Within r2SCAN+D4, monoclinic C2H5Cl [P21/c] is found to have an average volume per atom of 10 Å^3/atom. Measurements on it find a volume of 10.85 Å³/atom (100 K, diffraction).
monoclinic C6H14N2 [P21/c] (+0.75% (001) biaxial strain) was studied in HSE06+D3, where its average volume per atom equals 8 Å^3/atom. Experiment gives unstrained C6H14N2 (P21/c) a volume of 8.18 Å³/atom (220 K, diffraction).
Within HSE06 hybrid DFT, monoclinic SnMgSb2O8 [C2/m] is found to have a calculated bandgap energy of 2.5 eV.
Within MACE-MPA-0 (machine-learned potential), tetragonal AlGa2MgCa [I-4m2] is found to have a compression modulus of 49 GPa.
Within HSE06+D3(BJ), orthorhombic SbPOCl8 [Pnma] (under 1.5 GPa pressure) is found to have an average volume per atom of 24 Å^3/atom. Experimentally, SbPOCl8 (Pnma) at ambient pressure has a volume of 26.86 Å³/atom (diffraction).
Within DFT-LDA, MgV3N [Pm-3m] is found to have a DOS near EF (about ±0.2 eV) of 1.522 states/eV per atom and a largest single-site spin moment (m_max) of 0.000 Bohr magnetons.
orthorhombic Al3Cu2PtCo2 [Pmm2] was studied in GGA-PBEsol, where its calculated bandgap energy equals 0.0 eV.
rhombohedral In2Hf2C [R-3m] (+3% biaxial strain in (0001), no Poisson relaxation) was studied in HSE12s, where its DOS near EF (about ±0.2 eV) equals 0.299 states/eV per atom.